DFT results

| Formula | Symmetry | System | observed | Method | Remark | Result |
|---|---|---|---|---|---|---|
| PbCu2O2 | I41/amd, tetragonal | - | - | PBEsol | without LO-TO splitting | highest phonon wavenumber at q = 0 (without LO–TO splitting) 602 cm⁻¹ |
| ordered Cd0.5Zn0.5Se0.875Te0.125 | P3m1, trigonal | - | - | HSE06 | - | heat of formation -0.75 eV/atom |
| ordered CaNiSi0.75Ge0.25 | R3, rhombohedral | at the lattice parameters of Ca4Pt4Si3Ge | - | HSE06 | - | electronic density of states near the Fermi level (within about 0.4 eV) 0.282 states/eV per atom |
| Zn2CrO4 | C2/c, monoclinic | at the lattice parameters of Zn2WO4 | - | HSE06 | - | theoretical electronic band gap 2.54 eV |
| In2Ga2Al3As7 | R3m, rhombohedral | - | - | PBEsol | - | energy at which optical absorption first reaches 10 per micrometre 1.861 eV; reflectance R at λ = 589 nm 40.56 %; refractive index n (λ = 589 nm) 4.274; Im(ñ) at 589 nm 0.975; refractive index n (λ = 193 nm) 1.040; Im(ñ) at 193 nm 2.524 |
| ordered Ba0.5Ca1.5Rh3Cu | R3m, rhombohedral | -1.2% strain applied along the [0001] axis | - | HSE06 | - | mean atomic volume 17.9 Å³ per atom |
| 4BS (Pb5SO8) | - | biaxially strained by +2% in the (001) plane | unstrained Pb5SO8 (P21/c): volume 17.52 Å³/atom (diffraction) | PBEsol | - | mean atomic volume 18.1 Å³ per atom |
| ordered Ta0.5Nb0.5C | P-6m2, hexagonal | - | - | optB88-vdW | - | mean atomic volume 11.3 Å³ per atom |
| BiSnPS6 | R3, rhombohedral | biaxially strained by +3% in the (0001) plane | - | rev-vdW-DF2 | - | mean atomic volume 22.4 Å³ per atom |
| Sc4PdPt2Ga | R-3m | - | - | r2SCAN | - | length of lattice vector a 4.668 angstrom; c-axis lattice parameter 22.88 angstrom; mass per unit volume 8.606 g/cm³; mean NN distance 2.830 angstrom; d_min(Sc–first shell) 2.810 angstrom; maximum first-shell Sc–neighbour separation r_max 3.295 angstrom |
| RbLiO6 | C2/m | - | - | MACE-MPA-0 (machine-learned potential) | doubtful: it relaxed to a cell whose proportions differ from the given one's by over 8%; without LO-TO splitting | highest phonon wavenumber at q = 0 (without LO–TO splitting) 1277 cm⁻¹ |
| TiVHf2S8 | P-3m1, trigonal | - | - | r2SCAN | - | largest atomic spin magnetic moment 1.263 Bohr magnetons |